Q: What does r²SCAN give for a sheet of WSSe (+4% uniaxial strain along a shortest lattice vector, other dimensions held)?
A: The harmonic mean of the directional hole effective masses is 1.724 m₀, the energy difference ΔE with respect to the unstrained lattice is 19.29 meV/atom and the uniaxial stress as force per unit width (positive for tension) is 4.899 N/m.

Task: estimate the revPBE result for BaPTe3 (P21/c).
Answer: electron band mass 0.48 m₀

Task: estimate the PBE result for Hf2GeSiTe2 (P-4m2) (+1% biaxial strain in the (001) plane) (remark: doubtful).
Answer: electronic DOS in a window of about ±0.2 eV centered on the Fermi energy 0.112 states/eV per atom

Task: estimate the LDA result for MgZnO2 (P4/mmm).
Answer: energy relative to the ordered C2/m structure -0.794 meV/atom

Q: What does PBEsol give for Al1 Ga2 In1 O6 (R3) (-3% uniaxial strain parallel to [0001])?
A: The mean strain normal to the load axis is 0.703 %.

Task: estimate the PET-OMat-S (machine-learned potential) result for Co6 Ge6 Hf1 (P6/mmm) (-2% uniaxial strain parallel to [11-20]).
Answer: energy difference ΔE with respect to the unstrained lattice 4.153 meV/atom and σ (uniaxial, tension positive) -5.183 GPa

Task: estimate the PBE result for Li4 O4 W1 (I4/m).
Answer: mean atomic volume 10.6 A^3/atom

Task: estimate the RPBE result for Ge1 Mg2 O6 Si1 (Cc).
Answer: average ε_∞ 2.924 and orientationally averaged refractive index in the long-wavelength limit 1.710

Q: What does GFN1-xTB (tight binding) give for Mo1 Nb1 S1 Se3 (P3m1)?
A: The mean atomic volume is 18.2 A^3/atom.

Q: What does PET-OMat-S (machine-learned potential) give for In2Ge2O7 (Fd-3m) (+2% biaxial strain in the (001) plane)?
A: The mean atomic volume is 11.3 A^3/atom.
As measured, unstrained In2Ge2O7 (C2/m) has a volume of 12.54 Å³/atom (diffraction).

Task: estimate the PBEsol result for Ag1 Cs2 S4 Ta1 (Fddd) (-1.5% uniaxial strain parallel to [100]).
Answer: unit-cell edge length a 5.789 Å, unit-cell parameter b 14.16 Å, lattice constant c 24.46 Å, density ρ 4.524 g/cc, ⟨d_NN⟩ 2.620 Å and minimum distance from S to its nearest neighbors 2.288 Å
When Ag1 Cs2 S4 Ta1 (Fddd) is measured, a = 5.976, b = 14.098, c = 24.61 Å (diffraction, on the paper's own axes).

Q: What does mBJ give for GaAl2AsSb2 (Imm2)?
A: The electron band mass is 0.20 m₀.